{"formula": "GaAlO3", "sg": "R3", "xc": "MACE-MPA-0 (machine-learned potential)", "V/N [Å^3/atom]": 9.9}
{"formula": "SnSi3", "sg": "P-3m1", "xc": "revPBE", "V/N [Å^3/atom]": 24.4}
{"formula": "BN", "sg": "Fm-3m", "xc": "DFT-LDA", "formation energy from the elements [eV atom⁻¹]": 0.14, "experimental value": "BN (phase not stated): formation enthalpy = -251 kJ/mol, or -1.3 eV/atom (298 K, fluorine bomb calorimetry)"}
{"formula": "Cu4OS", "sg": "P-43m, No. 215", "xc": "HSE06 hybrid DFT", "calculated Eg^dir [eV]": 2.404}
{"formula": "Mg3CdZn2Te6", "sg": "P3m1, No. 156", "xc": "PET-OMat-S (machine-learned potential)", "bulk modulus [GPa]": 37}
{"formula": "vacancy-ordered double perovskite Rb2SnBr6", "xc": "PET-OMat-S+D3(BJ) (machine-learned potential)", "bulk modulus [GPa]": 15, "experimental value": "bulk modulus = 13.3 GPa (Brillouin scattering / ultrasonics)"}
{"formula": "YLuAl2O6", "sg": "I-42m", "case": "on the lattice of LaLuAl2O6", "xc": "DFT (PBE)", "calculated band gap Eg [eV]": 3.72}
{"formula": "Hf2TiRuN4", "sg": "Pmmm", "case": "at 6 GPa", "xc": "DFT-LDA", "D(E) averaged from about 0.2 eV below to about 0.2 eV above EF [states/eV per atom]": 0.468}